First-principles data

TlBiF6 in R-3, No. 148
functional: r2SCAN+rVV10
ΔE_f: -2.12 eV/atom

NaLi2(NO3)3 in C2/c
functional: r2SCAN meta-GGA
computed minimum vertical gap between the valence and conduction bands: 3.71 eV

RePt6Cu2 in P-3m1, No. 164
functional: DFT (PBEsol)
density ρ: 19.22 g/cm³
density of states at the Fermi energy: 0.88 per eV per atom

NaTi2Ni3Sb3 in Imm2, No. 44
functional: r2SCAN meta-GGA
cell volume per atom: 17.7 Å^3/atom

NdIrPt2Be2 in P6/mmm
functional: r2SCAN+rVV10
cell volume per atom: 15.0 Å^3/atom

FeHF4 in Imma, No. 74
functional: r2SCAN+U
ΔE_f: -2.23 eV/atom

LaOBr in P4/nmm, No. 129
functional: HSE06 hybrid DFT
computed band gap: 5.29 eV
measured: band gap 5.35 eV (powder, diffuse reflectance)

LuYHg2 in Fm-3m, No. 225
functional: r2SCAN meta-GGA
total magnetic moment per atom: 0.00 μB per atom